Relaxed structures from a DFT study of Pt on La's site in LaAlO3 (R-3c)

They can include metastable forms and reference structures, such as a clean host or a free molecule. Learned potentials proposed many of the starting structures, and made any amorphous part.

A periodic cell (Al40La39O120Pt, charge -1), relaxed in r2SCAN:
200
Lattice="-2.6844 -4.6495 13.1107 8.0532 7.7492 8.7405 -13.4219 1.5498 4.3702" pbc="T T T"
O -2.206 -0.001 3.284
Pt 0.003 -0.001 3.277
O 1.48 2.586 3.294
Al -8.063 1.567 4.391
Al -2.611 1.575 4.38
O -4.083 0.737 5.3
La -2.62 -1.485 5.427
La -0.004 3.088 5.444
O 2.86 3.151 5.421
O -6.784 0.707 5.514
O -9.487 0.958 5.524
La -5.347 3.093 5.45
O -2.824 3.129 5.473
O 1.339 1.048 5.645
O -1.468 0.9 5.705
Al -5.344 -0.01 6.54
Al 0.004 0.063 6.512
Al 2.696 4.647 6.561
O -1.245 3.895 7.548
O -1.231 -0.966 7.581
O -3.921 -0.688 7.588
La -7.99 1.548 7.639
O -5.369 1.582 7.589
O -9.327 3.651 7.629
O 4.128 3.937 7.562
O -6.622 3.979 7.609
La 5.366 6.162 7.619
O -6.618 -0.811 7.726
O -9.334 -0.553 7.67
O -11.251 1.541 7.652
La -2.679 1.593 7.678
O 1.449 3.736 7.673
O 2.65 6.153 7.745
O -0.043 1.464 7.816
O -3.934 3.852 7.756
Al -2.672 -1.551 8.715
Al -8.062 -1.529 8.746
Al -10.807 3.116 8.75
Al -5.357 3.11 8.749
Al 0.01 3.102 8.751
O -13.401 0.295 9.425
O 6.574 6.876 9.598
O -6.796 2.378 9.75
O -4.113 -2.186 9.814
La -10.793 0.003 9.766
La -5.375 0.008 9.846
O -2.551 0.022 9.791
La 0.021 -0.003 9.826
O -9.493 2.165 9.789
O -1.442 2.483 9.83
La -8.059 4.628 9.816
La 2.702 4.643 9.837
O 5.257 4.63 9.817
O 0.064 4.706 9.757
O 1.252 7.11 9.82
O -1.42 -2.394 9.877
O -7.95 -0.039 9.89
O -4.128 2.212 9.882
O -5.314 4.616 9.893
La -2.685 4.674 9.851
O -1.424 6.921 9.901
O 1.256 2.32 9.956
O 3.96 7.026 10.01
Al -5.36 -3.092 10.947
Al -8.058 1.535 10.911
Al -2.682 1.567 10.927
Al -5.37 6.203 10.918
Al -0.003 6.197 10.923
Al 5.439 6.178 10.916
O -12.028 0.712 11.859
O 1.433 5.479 11.949
O -5.431 7.824 11.872
La -8.058 -1.55 12.015
O -5.508 -1.531 11.992
La -2.666 -1.523 11.967
O 0 -1.506 11.964
O -3.927 0.648 12.032
O -6.617 0.896 11.991
O -1.247 0.882 11.987
La -10.736 3.088 12.004
O -8.105 3.112 11.967
La -5.37 3.108 12.029
O -2.815 3.098 12.031
La 0.013 3.097 12.023
O 2.74 3.117 12.023
O -1.24 5.276 12.027
O -3.92 5.563 11.989
La 2.634 7.745 12.022
La -2.685 7.767 12.031
O -3.908 -3.675 12.074
O -10.691 -1.593 12.081
O -9.315 0.717 12.072
O 1.446 0.737 12.108
O -6.614 5.378 12.106
O 4.12 5.491 12.129
O -0.087 7.717 12.088
Al -10.74 -0.01 13.093
Al -5.365 -0.02 13.104
Al 0.008 -0.022 13.116
Al -8.069 4.646 13.101
Al -2.675 4.647 13.114
Al 2.704 4.668 13.123
Al -5.37 9.24 13.153
O -4.028 8.256 14.02
O -8.056 -3.03 14.11
O -1.457 -0.837 14.075
O -12.157 -0.735 14.14
O -10.794 1.569 14.147
O -9.48 3.903 14.129
O 1.245 3.909 14.111
La -5.31 -3.166 14.228
La -10.733 -3.077 14.215
O -4.081 -0.954 14.188
O -6.785 -0.658 14.191
La -8.057 1.541 14.196
O -5.249 1.543 14.181
La -2.68 1.517 14.196
La 2.692 1.571 14.211
O -1.439 3.718 14.232
O -4.123 4.012 14.184
La -5.382 6.223 14.222
O -2.462 6.177 14.199
La 0.01 6.199 14.208
O 2.667 6.173 14.245
O -9.473 -0.764 14.308
O 0.034 1.49 14.267
O -6.8 3.791 14.255
O 3.945 3.825 14.275
O -2.667 -3.385 14.596
Al -8.042 -1.565 15.29
Al -13.423 -1.535 15.322
Al -10.731 3.102 15.292
Al -5.361 3.085 15.305
Al 0.004 3.105 15.297
Al -2.748 7.729 15.28
Al -2.686 -1.575 15.364
O -6.716 6.745 16.236
O -6.623 -2.411 16.267
O -12.002 -2.258 16.346
O -2.669 0.093 16.297
O -9.314 2.31 16.282
O -3.92 2.389 16.309
O -0.074 4.724 16.32
O -3.902 6.686 16.338
O -9.323 -2.449 16.395
La -10.738 0.007 16.402
La -5.36 -0.019 16.375
La 0.001 0.032 16.408
O -6.633 2.189 16.394
O 1.465 2.476 16.35
La -2.679 4.61 16.365
La -8.046 4.664 16.382
La 2.702 4.678 16.393
O -14.708 -2.29 16.527
O -4.024 -2.095 16.548
O -8.062 -0.084 16.483
O -1.216 2.304 16.505
O -5.423 4.536 16.512
O 5.266 4.608 16.455
Al -5.376 6.22 17.414
Al -8.045 1.553 17.478
Al -2.688 1.561 17.473
Al 2.69 1.553 17.482
O -10.608 -1.512 18.528
O -4.124 0.821 18.48
O 1.233 0.949 18.544
O -7.982 3.179 18.491
O -1.439 5.503 18.505
La -13.485 -1.551 18.642
O -12.182 0.653 18.617
O -9.49 0.924 18.553
La -5.367 3.1 18.564
O -2.722 3.131 18.563
La -0.005 3.118 18.583
O 2.85 3.105 18.596
O 1.252 5.281 18.586
O -6.76 5.635 18.613
O -1.442 0.721 18.659
O -6.812 0.782 18.684
O -4.132 5.508 18.702
Al -10.751 -0.008 19.655
Al -5.376 0.011 19.666
Al -8.048 4.676 19.666
Al -2.685 4.67 19.67
O -6.62 3.929 20.69
O -1.243 3.886 20.651
O -10.876 1.525 20.774
La -8.046 1.549 20.758
O -5.336 1.547 20.764
La -2.684 1.561 20.766
O -9.298 3.729 20.774
O -3.94 3.832 20.835
O 1.453 3.752 20.802
La -5.362 6.167 20.804
Al -5.363 3.092 21.854
Al 0.012 3.115 21.866
O -6.801 2.362 22.843
O -9.507 2.178 22.96
La -8.044 4.65 22.952
O -5.376 4.642 22.979

A periodic cell (Al40La39O120Pt, charge -3), relaxed in r2SCAN:
200
Lattice="-2.6844 -4.6495 13.1107 8.0532 7.7492 8.7405 -13.4219 1.5498 4.3702" pbc="T T T"
Al -0.002 0.002 0.027
La -5.372 0.003 3.278
O -2.916 0.001 3.275
Pt 0.045 -0.039 3.269
O 1.457 2.525 3.28
Al -2.656 1.538 4.36
Al -8.058 1.55 4.372
La -2.594 -1.5 5.396
La -0.004 2.998 5.393
O -6.777 0.632 5.451
O -9.44 0.889 5.464
O -4.109 0.918 5.465
O -7.875 3.095 5.468
La -5.353 3.088 5.459
O -2.554 3.115 5.472
O 2.857 3.107 5.457
O -1.47 0.712 5.577
O 1.355 0.928 5.59
Al 0.001 0 6.528
Al 2.674 4.641 6.549
Al -10.756 0.012 6.562
Al -5.356 -0.003 6.551
O -6.627 -0.917 7.642
O -9.303 -0.658 7.64
O -10.745 1.548 7.649
La -8.077 1.549 7.647
O -5.525 1.552 7.65
La -2.676 1.551 7.641
O 4.102 4.007 7.641
O -1.269 -0.896 7.668
O -3.953 -0.631 7.659
O -0.15 1.545 7.681
O -3.953 3.749 7.655
O 1.427 3.733 7.654
O -9.306 3.757 7.659
O -6.631 4.02 7.655
O -1.264 4.013 7.651
La 5.374 6.199 7.653
Al -8.057 -1.547 8.745
Al -2.685 -1.544 8.732
Al -10.76 3.083 8.735
Al -5.369 3.102 8.743
Al 0.006 3.1 8.737
O 6.577 7.046 9.715
O -1.417 -2.459 9.822
O -4.108 -2.18 9.829
O -7.872 0.004 9.83
La -5.363 0.008 9.832
O -2.525 0.012 9.832
La -0.002 -0.005 9.817
La -10.819 0.052 9.765
O -9.443 2.206 9.838
O -4.107 2.198 9.841
O 1.263 2.185 9.847
O -6.779 2.467 9.843
O -1.419 2.477 9.849
La -8.067 4.639 9.83
La -2.686 4.649 9.835
O 0.17 4.65 9.831
O -5.207 4.652 9.838
La 2.701 4.656 9.837
O -1.415 6.822 9.816
O 3.935 6.832 9.83
O 1.261 7.117 9.829
O -13.291 -0.091 9.96
Al -5.371 -3.099 10.93
Al -8.054 1.548 10.927
Al -2.687 1.555 10.929
Al -5.37 6.2 10.933
Al 0 6.198 10.921
Al 5.394 6.214 10.932
O -3.954 -3.747 11.991
O -10.906 -1.558 12.029
La -2.687 -1.555 12.02
La -13.428 -1.543 12.017
La -8.053 -1.547 12.018
O -5.534 -1.547 12.017
O -0.169 -1.544 12.012
O -9.317 0.636 12.016
O -3.955 0.646 12.008
O 1.424 0.629 12.021
O -6.635 0.914 12.023
O -1.265 0.921 12.025
La -10.738 3.095 12.016
O -8.202 3.099 12.03
La -5.374 3.116 12.036
O -2.853 3.103 12.024
La 0 3.1 12.021
O 2.514 3.097 12.026
O -6.635 5.29 12.017
O -1.265 5.278 12.009
O 4.077 5.29 12
O -3.944 5.561 12.014
O 1.41 5.562 12.022
O -0.162 7.747 12.008
O -5.522 7.755 11.988
La -2.69 7.755 12.02
O -12.013 0.905 12.055
Al -10.737 -0.004 13.107
Al -5.371 0 13.111
Al 0 -0.012 13.113
Al -8.05 4.654 13.115
Al -2.694 4.653 13.118
Al 2.689 4.658 13.113
O -2.558 -3.012 14.079
O -4.007 8.369 14.071
La -10.74 -3.099 14.201
O -7.878 -3.097 14.2
O -9.469 -0.919 14.193
O -4.099 -0.873 14.19
O -12.149 -0.643 14.225
O -6.791 -0.621 14.213
O -1.418 -0.621 14.209
O -10.57 1.544 14.212
La -2.689 1.531 14.211
La 2.691 1.55 14.2
La -8.053 1.554 14.212
O -5.21 1.567 14.194
O 0.175 1.553 14.199
O -6.796 3.738 14.21
O -1.418 3.727 14.2
O 3.945 3.728 14.199
O -9.476 4.014 14.213
O -4.111 4.029 14.21
O 1.264 4.023 14.207
O -7.925 6.192 14.194
O -2.504 6.19 14.205
La -0.012 6.213 14.209
O 2.863 6.197 14.204
La -5.283 -3.142 14.268
La -5.375 6.299 14.277
Al -8.05 -1.554 15.292
Al -2.688 -1.58 15.304
Al -13.426 -1.549 15.306
Al -10.735 3.097 15.302
Al -5.367 3.108 15.296
Al 0.006 3.101 15.295
O -14.703 -2.455 16.354
O -9.337 -2.459 16.374
O -4.038 -2.314 16.383
O -12.014 -2.192 16.404
O -6.666 -2.19 16.407
La -10.754 -0.016 16.399
O -8.228 0 16.389
La -5.351 -0.023 16.388
O -2.827 0.019 16.375
La 0.003 -0.001 16.387
O -6.636 2.187 16.387
O -1.251 2.189 16.392
O -9.321 2.461 16.396
O -3.941 2.456 16.386
O 1.433 2.472 16.381
O -5.517 4.627 16.408
La -2.68 4.642 16.39
O -0.153 4.644 16.393
La -8.038 4.676 16.387
La 2.7 4.664 16.379
O 5.209 4.651 16.387
O -3.905 6.761 16.384
O -6.716 6.972 16.394
Al -8.055 1.548 17.479
Al -2.679 1.539 17.484
Al 2.686 1.553 17.476
Al -5.369 6.225 17.476
La -13.506 -1.608 18.643
O -12.162 0.622 18.569
O -6.8 0.638 18.576
O -1.43 0.622 18.573
O -9.48 0.913 18.573
O -4.112 0.923 18.573
O 1.255 0.919 18.562
O -7.898 3.09 18.581
La -5.373 3.114 18.564
O -2.509 3.093 18.578
La 0.007 3.101 18.573
O 2.843 3.104 18.559
O -4.101 5.267 18.57
O 1.262 5.287 18.573
O -6.784 5.527 18.585
O -1.421 5.574 18.58
Al -10.743 -0.005 19.663
Al -5.366 0.001 19.664
Al -8.051 4.653 19.667
Al -2.682 4.659 19.663
La -2.682 1.536 20.742
O -10.89 1.559 20.749
O 1.415 3.729 20.741
La -8.052 1.55 20.759
O -5.53 1.548 20.756
O -0.167 1.549 20.753
O -9.313 3.737 20.755
O -3.944 3.727 20.754
O -6.634 4.004 20.767
O -1.26 4.021 20.761
Al -5.366 3.096 21.848
Al 0.009 3.107 21.851
O -9.477 2.183 22.934
O -6.787 2.454 22.936
O -5.199 4.64 22.949
La -8.052 4.651 22.96

A periodic cell (Al40La39O120Pt, charge -2, atomic moments summing to 1 μB), relaxed in r2SCAN:
200
Lattice="-2.6844 -4.6495 13.1107 8.0532 7.7492 8.7405 -13.4219 1.5498 4.3702" pbc="T T T"
Al -0.003 0.001 0.019
La -5.368 0.012 3.275
O -2.924 0.027 3.251
O -1.338 2.315 3.275
O 1.439 2.546 3.31
Al -2.644 1.536 4.354
Al -8.057 1.556 4.377
La -2.621 -1.499 5.421
O -6.769 0.634 5.443
La -0.01 3.015 5.408
O -1.446 0.68 5.54
O -9.44 0.918 5.498
O -4.095 0.907 5.468
O -7.86 3.097 5.469
La -5.345 3.09 5.454
O -2.539 3.101 5.485
O 2.883 3.095 5.477
O 1.344 0.936 5.593
Al 0.004 0.001 6.539
Al -5.355 0 6.552
Al -2.681 4.647 6.555
Al 2.679 4.644 6.553
O -6.634 -0.905 7.64
Pt -13.178 1.129 7.648
La -2.671 1.55 7.636
O -10.96 1.584 7.614
La -8.04 1.56 7.648
O -5.532 1.561 7.641
O -9.324 3.727 7.638
La 5.377 6.209 7.649
O -1.273 -0.889 7.669
O -9.315 -0.593 7.675
O -3.955 -0.624 7.666
O -0.166 1.555 7.673
O 1.427 3.735 7.654
O -3.956 3.752 7.654
O -6.641 4.024 7.669
O -1.268 4.021 7.666
O 4.107 4.036 7.67
Al -8.057 -1.538 8.745
Al -2.685 -1.542 8.736
Al -10.773 3.097 8.741
Al -5.365 3.105 8.746
Al 0.006 3.1 8.74
O 6.573 7.061 9.71
O -1.412 -2.463 9.815
O -4.107 -2.185 9.824
La -10.785 0.03 9.809
La -5.357 0.009 9.835
O -2.523 0.005 9.845
La -0.004 -0.003 9.824
O -9.452 2.163 9.786
O -4.101 2.19 9.828
O 1.268 2.176 9.837
O -6.778 2.461 9.842
La -8.061 4.644 9.833
La -2.684 4.647 9.836
O 0.179 4.645 9.84
La 2.697 4.651 9.835
O -1.416 6.816 9.816
O 3.933 6.807 9.821
O 1.259 7.121 9.831
O -7.86 -0.009 9.852
O -1.415 2.473 9.852
O -5.202 4.646 9.852
O -13.257 -0.113 9.992
Al -5.37 -3.097 10.928
Al -8.055 1.548 10.922
Al -2.686 1.555 10.93
Al -5.369 6.203 10.928
Al 0.004 6.198 10.923
Al 5.39 6.233 10.928
O -3.951 -3.725 12
La -2.688 -1.556 12.029
La -13.432 -1.544 12.032
O -10.919 -1.543 12.005
La -8.048 -1.548 12.021
O -5.54 -1.535 12.002
O -0.169 -1.537 12.004
O -9.327 0.646 12.008
O 1.421 0.64 12.025
O -3.959 0.653 12.011
O -6.641 0.931 12.041
O -1.269 0.927 12.037
La -10.747 3.096 12.021
O -8.227 3.114 11.998
La -5.372 3.112 12.032
O -2.861 3.11 12.016
La 0.003 3.098 12.021
O 2.521 3.108 12.014
O -6.632 5.299 12.027
O -1.258 5.276 12.011
O 4.121 5.287 12.027
O -3.943 5.582 12.033
O 1.428 5.573 12.024
O -5.532 7.768 11.968
La -2.686 7.76 12.005
O -0.171 7.751 12.016
O -12.017 0.923 12.077
Al -10.738 -0.002 13.111
Al -5.369 0.002 13.113
Al 0 -0.009 13.115
Al -8.05 4.653 13.117
Al -2.683 4.652 13.117
Al 2.696 4.657 13.115
O -4.006 8.332 14.045
O -2.542 -3.05 14.124
La -10.738 -3.099 14.2
O -7.867 -3.106 14.214
O -9.463 -0.928 14.176
O -4.095 -0.897 14.179
O -12.144 -0.656 14.224
O -6.785 -0.628 14.213
O -1.414 -0.64 14.209
O -10.561 1.535 14.228
La -8.053 1.546 14.208
La -2.687 1.525 14.21
O 0.173 1.542 14.216
La 2.685 1.544 14.207
O -5.195 1.553 14.215
O -6.793 3.71 14.183
O -1.419 3.711 14.19
O 3.934 3.712 14.202
O -9.471 4.006 14.211
O -4.109 4.031 14.213
O 1.26 4.02 14.199
O -7.879 6.175 14.249
O -2.469 6.182 14.219
La 0.009 6.21 14.201
O 2.864 6.192 14.215
La -5.367 6.263 14.233
La -5.292 -3.128 14.258
Al -8.049 -1.552 15.292
Al -2.69 -1.59 15.313
Al -13.426 -1.549 15.307
Al -10.738 3.095 15.301
Al -5.373 3.11 15.295
Al 0.004 3.103 15.293
Al -2.676 7.748 15.28
O -9.34 -2.456 16.368
O -14.705 -2.446 16.359
O -12.021 -2.188 16.417
O -6.667 -2.171 16.422
La -10.752 -0.012 16.399
O -8.237 0.01 16.376
La -5.353 -0.026 16.388
O -2.846 0.037 16.358
La -0.008 0.003 16.391
O -6.639 2.194 16.388
O -1.257 2.202 16.397
O -9.321 2.476 16.406
O -3.954 2.488 16.41
O 1.427 2.485 16.391
La -8.062 4.649 16.389
La -2.669 4.627 16.389
O -5.568 4.673 16.367
O -0.166 4.669 16.372
La 2.698 4.663 16.38
O 5.209 4.66 16.374
O -3.896 6.75 16.388
O -6.628 7.185 16.426
Al -8.056 1.547 17.481
Al -2.681 1.54 17.487
Al 2.684 1.551 17.479
Al -5.368 6.193 17.5
O -6.809 5.542 18.549
La -13.495 -1.577 18.618
O -12.159 0.615 18.561
O -6.793 0.631 18.565
O -1.426 0.604 18.56
O -9.476 0.912 18.579
O -4.109 0.914 18.572
O 1.256 0.917 18.566
O -7.895 3.085 18.589
La -5.377 3.093 18.57
O -2.498 3.079 18.596
La 0.009 3.101 18.578
O 2.85 3.095 18.573
O -4.11 5.229 18.553
O 1.263 5.276 18.56
O -1.427 5.569 18.571
Al -10.745 -0.007 19.662
Al -8.056 4.654 19.663
Al -2.685 4.651 19.665
La -2.682 1.535 20.748
O -10.909 1.556 20.746
O -5.534 1.556 20.743
O -0.178 1.562 20.741
La -8.055 1.55 20.759
O -9.313 3.737 20.761
O -3.94 3.731 20.763
O 1.418 3.736 20.75
O -6.629 4.019 20.76
O -1.26 4.037 20.773
Al -5.366 3.096 21.845
Al 0.008 3.106 21.854
O -9.477 2.169 22.926
O -6.787 2.452 22.93
O -5.2 4.635 22.957
La -8.054 4.654 22.958

A periodic cell (Al40La39O120Pt, atomic moments summing to 0.9 μB), relaxed in r2SCAN:
200
Lattice="-2.6844 -4.6495 13.1107 8.0532 7.7492 8.7405 -13.4219 1.5498 4.3702" pbc="T T T"
La -5.373 0.036 3.272
O -2.898 0.019 3.29
O 1.434 2.525 3.268
Al -2.659 1.564 4.349
Al -8.078 1.58 4.376
La -2.678 -1.446 5.429
O -4.142 0.944 5.448
La -5.355 3.118 5.442
La -0.042 3.071 5.399
O -2.603 3.155 5.44
O 2.878 3.164 5.421
O -6.838 0.679 5.511
O -9.55 1.014 5.479
O -1.483 0.762 5.584
O 1.306 1.053 5.61
Al -5.37 0.017 6.55
Al -0.005 0.07 6.524
Al 2.673 4.666 6.551
O -1.231 -0.977 7.593
O -9.275 -0.606 7.597
O -3.923 -0.645 7.591
Pt -12.995 0.816 7.648
La -2.695 1.585 7.636
O -9.349 3.671 7.612
O 1.42 3.723 7.633
O -3.966 3.764 7.649
O -6.654 3.988 7.63
O -1.273 3.986 7.619
O 4.106 4.012 7.637
La 5.356 6.222 7.647
O -6.604 -0.91 7.664
O -11.048 1.512 7.737
O -5.505 1.549 7.678
O -0.162 1.51 7.75
La -8.003 1.591 7.653
O 2.519 6.191 7.679
Al -8.049 -1.528 8.738
Al -2.689 -1.536 8.723
Al -5.373 3.126 8.742
Al -0.007 3.115 8.737
Al -10.797 3.136 8.762
O -13.27 0.173 9.616
O 6.49 7.145 9.684
O -4.142 -2.123 9.815
O -7.92 0.032 9.808
La -5.37 0.022 9.831
La -0.01 0.019 9.824
O -2.526 0.054 9.761
O -9.483 2.209 9.824
O -6.794 2.485 9.836
La -8.066 4.669 9.833
O -5.251 4.696 9.798
La -2.695 4.659 9.828
O 0.143 4.703 9.781
La 2.679 4.664 9.828
O 1.215 7.17 9.824
O -1.45 -2.426 9.885
La -10.692 0.022 9.889
O -4.115 2.249 9.861
O 1.251 2.246 9.874
O -1.431 2.522 9.863
O 3.873 6.844 9.882
O -1.462 6.88 9.886
Al -5.375 -3.08 10.925
Al -8.056 1.567 10.922
Al -2.687 1.571 10.918
Al 2.668 1.559 10.921
Al -5.373 6.217 10.921
Al -0.002 6.213 10.92
Al 5.37 6.272 10.905
O -3.914 -3.753 11.914
O -12.011 0.842 11.944
La -8.035 -1.548 12.035
La -2.704 -1.526 12.018
O -9.321 0.639 12.011
O -3.958 0.641 11.982
O 1.412 0.642 12.014
O -6.637 0.904 11.992
O -1.267 0.891 11.982
La -10.756 3.119 12.014
O -8.21 3.1 12.031
La -5.368 3.104 12.012
La 0 3.105 12.01
O 2.559 3.097 12.046
O -6.628 5.294 12.024
O -1.241 5.262 12.01
O -3.935 5.532 11.966
O 1.455 5.556 11.967
La -2.681 7.756 11.963
La -13.427 -1.556 12.08
O -10.866 -1.57 12.063
O -5.513 -1.558 12.056
O -0.15 -1.565 12.061
O -2.839 3.084 12.069
O 4.184 5.277 12.052
O -5.456 7.727 12.09
O -0.167 7.73 12.076
Al -2.744 -4.606 13.141
Al -10.75 0.01 13.113
Al -5.377 0.021 13.107
Al -0.012 0.014 13.111
Al -8.066 4.662 13.111
Al -2.685 4.666 13.104
Al 2.7 4.669 13.11
O -2.608 -2.983 14.082
La -5.41 6.178 14.148
O -2.545 6.29 14.113
La -10.737 -3.076 14.208
O -7.921 -3.056 14.165
O -9.493 -0.857 14.24
O -4.114 -0.815 14.218
O -12.186 -0.611 14.202
O -6.81 -0.589 14.211
O -1.429 -0.604 14.207
La -2.695 1.537 14.196
O -10.628 1.59 14.153
La -8.067 1.561 14.199
O -5.225 1.61 14.151
O 0.122 1.598 14.165
La 2.669 1.565 14.209
O -6.8 3.777 14.215
O -1.443 3.804 14.247
O -9.479 4.028 14.212
O 1.242 4.046 14.183
O -4.12 4.077 14.224
O -7.905 6.221 14.212
La 0.032 6.204 14.183
O 2.806 6.239 14.167
La -5.323 -3.078 14.265
O 3.911 3.768 14.252
O -4.248 8.483 14.419
Al -2.708 -1.563 15.312
Al -13.433 -1.538 15.323
Al -8.065 -1.532 15.297
Al -5.386 3.113 15.293
Al 0.003 3.12 15.287
Al -2.604 7.731 15.266
O -11.988 -2.202 16.34
O 1.431 2.45 16.339
O -6.518 7.228 16.3
O -14.654 -2.504 16.447
O -9.33 -2.472 16.378
O -4.026 -2.321 16.387
O -6.664 -2.191 16.368
La -10.754 0.006 16.4
O -8.222 -0.008 16.431
La -5.363 -0.012 16.38
O -2.819 0.033 16.397
La -0.021 0.027 16.394
O -6.648 2.179 16.363
O -1.267 2.227 16.395
O -9.33 2.437 16.355
O -3.959 2.463 16.364
La -8.106 4.625 16.377
O -5.573 4.64 16.433
La -2.639 4.579 16.384
O 5.21 4.618 16.447
O -0.131 4.658 16.41
La 2.692 4.666 16.387
O -3.863 6.7 16.387
Al -8.064 1.565 17.477
Al -2.695 1.558 17.485
Al 2.673 1.566 17.481
Al -5.389 6.125 17.512
O -10.582 -1.499 18.527
O -2.569 3.147 18.538
O -7.908 3.165 18.516
O 2.811 3.155 18.514
O -1.462 5.599 18.545
La -13.517 -1.499 18.61
O -12.174 0.687 18.605
O -6.808 0.711 18.607
O -1.44 0.681 18.596
O -4.123 0.94 18.574
O -9.488 0.965 18.597
O 1.243 0.968 18.58
La -5.384 3.075 18.581
La 0.003 3.115 18.586
O 1.227 5.328 18.621
O -6.834 5.679 18.562
O -4.169 5.35 18.66
Al -10.759 0.005 19.663
Al -5.379 0.015 19.665
Al -8.065 4.68 19.66
Al -2.693 4.662 19.674
O -6.612 4.004 20.695
O -1.24 4.006 20.705
O -10.902 1.519 20.815
O -5.51 1.545 20.787
La -2.684 1.545 20.753
La -8.068 1.556 20.754
O -9.307 3.708 20.752
O -3.928 3.726 20.777
O 1.437 3.724 20.764
Al -5.376 3.11 21.841
Al -0.007 3.116 21.853
O -6.815 2.498 22.928
O -5.253 4.69 22.909
O -9.494 2.249 22.996
La -8.076 4.666 22.95
